First-principles data

[an independent-particle absorption spectrum (r²SCAN+rVV10, shifted to HSE06's gap)] SbPSe3 (space group Cc): limiting solar efficiency of a film 50 nm thick = 13.2 %, birefringence at 589 nm = 0.850, refractive index at 589 nm = 4.31, calculated height of the onset of absorption above the band gap = 0.53 eV
[r²SCAN+rVV10] NaLiPo (space group P4/nmm): formation energy = -1.0 eV/atom
[r²SCAN+rVV10] AgAu3S2 (space group R-3m): formation energy = -0.1 eV/atom
[hybrid DFT (HSE06)] CuNbS2 (space group P63mc): volume = 16 Å³/atom
[DFT (r2SCAN)] MgMo2O7 (space group P21/c): density = 3.44 g/cm³, energy above competing phases = 6 meV/atom, cohesive energy = 5.60 eV/atom
[optB86b-vdW] Tl3BO3 (space group P63/m): volume = 20 Å³/atom; vs expt.: volume = 20.09 Å³/atom (diffraction)
[DFT (r2SCAN)] Hf3Nb3Sn2B (space group P-62m): density = 10.39 g/cm³, energy above competing phases = 74 meV/atom, cohesive energy = 6.06 eV/atom, states at Fermi level = 0.92 per eV per atom
[r²SCAN+rVV10] Ge2SbTe2I3 (space group R3m): density = 5.59 g/cm³, energy above competing phases = 23 meV/atom, cohesive energy = 2.74 eV/atom
[DFT (r2SCAN)] ScZr2Te (space group I-4): root-mean-square Fermi velocity = 1.59 10⁵ m/s
[DFT (r2SCAN)] FePtP4 (space group P21/c): calculated band gap = 0.0 eV
[r²SCAN+rVV10] Y8C3I9 (space group C2/m): spin polarisation of the current, negative for the minority spin = 0.0 %, root-mean-square Fermi velocity = 2.62 10⁵ m/s, lowest plasma frequency of any direction = 0.34 eV, resistivity times mean free path = 79.2 10⁻¹⁶ Ω m², resistivity times mean free path, along the best axis = 31.0 10⁻¹⁶ Ω m², resistivity times mean free path, along the worst axis = 964.1 10⁻¹⁶ Ω m²
[r²SCAN, from the optical spectrum] SrMg2Pd2 (space group I4/mmm): plasma energy of the free electrons = 5.29 eV
[r²SCAN+rVV10] KAuBr2 (space group I4/mcm): calculated Kane energy of the transition across the least direct gap = 0.46 eV
[DFT (r2SCAN)] GaSbO4 (space group P-421m): mean electron effective mass = 0.26 m_e
[r²SCAN+rVV10] ordered BiBr1.5Cl1.5 (space group P3): formation energy = -1.0 eV/atom
[DFT (r2SCAN)] Pt2Cu2H (space group Fd-3m): formation energy = 0.1 eV/atom